First-principles data

When MnS2 (Pa-3) is measured, the formation enthalpy is -223.8 kJ/mol (hauerite, 298 K). revTPSS predicts that hauerite (MnS2) (Pa-3, #205) has a formation energy of -0.4 eV/atom.
revPBE+D3 predicts that La3Si2 (P4/mbm, #127) has a formation energy of -0.7 eV/atom.
In the lab, Cu2MnIn (Fm-3m) shows a = 6.21 Å (L2_1 Heusler). r²SCAN0 gives Cu2MnIn (Fm-3m) a unit-cell edge length a of 6.251 Å.
CAM-B3LYP predicts that BiCdClO2 (P21/m, #11) (r2SCAN+rVV10 optimized structure) has a calculated band gap of 7.1 eV.
Experimentally, IrNb (P4/mmm) has a volume of 15.68 Å³/atom (diffraction). HSE06+D3 gives IrNb (P4/mmm, #123) an average volume per atom of 15 Å^3/atom.
LAK predicts that B3NO10Pb3 (Pnma, #62) (at the r²SCAN equilibrium geometry) has a calculated E_g^dir of 3.52 eV.
Experimentally, Co2FeSi (Fm-3m) has a formation enthalpy of -154 kJ/mol (powder, 298 K, high-temperature direct synthesis calorimetry). PBEsol gives Heusler Co2FeSi a formation energy of -0.4 eV/atom.
As measured, Ba2Cl2Cu3O4 (I4/mmm) has a volume of 19.10 Å³/atom (diffraction). vdW-DF3-opt2 gives Ba2Cl2Cu3O4 (I4/mmm, #139) an average volume per atom of 19 Å^3/atom.
When CdCu2S4Si (Pmn21) is measured, the band gap is 2.45 eV (orthorhombic). revPBE predicts that wurtz-stannite CdCu2S4Si has a calculated E_g^dir of 0.92 eV.
Experimentally, O2U (Fm-3m) has a = 5.47 Å (cubic). vdW-DF-cx gives fluorite O2U a unit-cell edge length a of 5.372 Å.
Experimentally, Al2Ca (Fd-3m) has a Young's modulus of 85.5 GPa (nanoindentation) and a C11 of 97 GPa. optB86b-vdW predicts that C15 Al2Ca (Fd-3m, #227) has an isotropic modulus of rigidity of 42.5 GPa, a Young's modulus of a randomly oriented polycrystal of 103 GPa, an orientation-averaged Poisson's ratio of 0.210, an elastic tensor component C11 of 117 GPa, an elastic tensor component C12 of 30.0 GPa and an elastic tensor component C13 of 30.0 GPa.
r²SCANh predicts that magnesite (CMgO3) (R-3c, #167) has a calculated band gap of 6.9 eV.
PBEsol gives F6Li2Zr (P-31m, #162) (remark: without LO-TO splitting) a top zone-centre optical mode of 571 cm^-1.
Measurements on Cs2Ge3MgSe8 (P212121) find a volume of 30.95 Å³/atom (293 K, diffraction). r2SCAN gives Cs2Ge3MgSe8 (P212121, #19) an average volume per atom of 33 Å^3/atom.
r²SCAN0 predicts that α-IrLi2O3 (C2/m, #12) (remark: in its own antiferromagnetic order) has a magnetic moment per atom of 0.0 μB per atom.
In experiments on TaFe2 (P63/mmc), the formation enthalpy is -57.8 kJ/mol. vdW-DF3-opt2 gives TaFe2 (P63/mmc) a formation energy of -0.2 eV/atom.
OFR2 predicts that B2 CoAl (Pm-3m) has an average volume per atom of 11 Å^3/atom.
BEEF-vdW gives Be3Mn4Si3O12S (P-43n) an elastic tensor component C33 of 158 GPa, an elastic tensor component C44 of 52.5 GPa and an elastic tensor component C66 of 52.5 GPa.
Measurements on Fe2Ge3 (P-4c2) find a = 5.585, c = 8.94 Å. revPBE gives Fe2Ge3 (P-4c2) a unit-cell edge length a of 5.578 Å and a cell parameter along the c axis of 9.050 Å.
As measured, MnSn2 (I4/mcm) has a formation enthalpy of -27.4 kJ/mol (tetragonal, 298 K). LDA gives MnSn2 (I4/mcm, #140) a formation energy of 0.0 eV/atom.
As measured, FeNi3 (Pm-3m) has an ordered moment of 2.75 μB (for Fe, neutron diffraction) and an ordered moment of 0.6 μB (for Ni, ordered alloy, neutron diffraction and magnetization). RPBE predicts that awaruite (FeNi3) has a Fe spin moment of 2.98 μB and a Ni spin moment of 0.70 μB.
r2SCAN predicts that CoPS3 (C2/m, #12) has a cohesive energy E_coh of 3.76 eV/atom.
When TeZn (F-43m) is measured, the static permittivity is 9.7 (zincblende, 300 K). r²SCAN+D3 predicts that zincblende TeZn has an ε(0) of 10.
BEEF-vdW gives Al2FeO4 (Fd-3m, #227) (remark: in its own antiferromagnetic order) a magnetic moment per atom of 0.0 μB per atom.
Experimentally, SY (Fm-3m) has a volume of 20.65 Å³/atom (diffraction). rVV10 gives rocksalt SY (Fm-3m, #225) an average volume per atom of 22 Å^3/atom.
optB86b-vdW gives CaFeO6Si2 hedenbergite a Fe spin moment of 3.40 μB.
vdW-DF2 gives baryte (BaO4S) an elastic tensor component C33 of 103 GPa, an elastic tensor component C44 of 5.8 GPa and an elastic tensor component C66 of 22.5 GPa.
optB86b-vdW gives B6Y (Pm-3m, #221) a formation energy of -0.4 eV/atom.
Measurements on BaF4Zn (Cmc21) find a volume of 14.93 Å³/atom (290 K, diffraction). HSE06 gives BaF4Zn (Cmc21, #36) an average volume per atom of 15 Å^3/atom.
Experiment gives Nd2Te3 (Th3P4 type, I-43d) a band gap of 0.6 eV. DD-r²SCANH predicts that Nd2Te3 (Pnma, #62) (r2SCAN+rVV10 optimized structure) (remark: 4f levels left out) has a calculated band gap of 0.5 eV.
In the lab, AlP (F-43m) shows a refractive index of 3.1 (zincblende). r²SCAN with independent particles and r²SCAN's gap, at long wavelengths predicts that zincblende AlP (F-43m, #216) (at the r²SCAN equilibrium geometry) has a refr. index of 2.76 and a Δn of 0.000.
Experiment gives SnF4 (I4/mmm) a volume of 13.01 Å³/atom (diffraction). BLYP predicts that SnF4 (I4/mmm) has an average volume per atom of 17 Å^3/atom.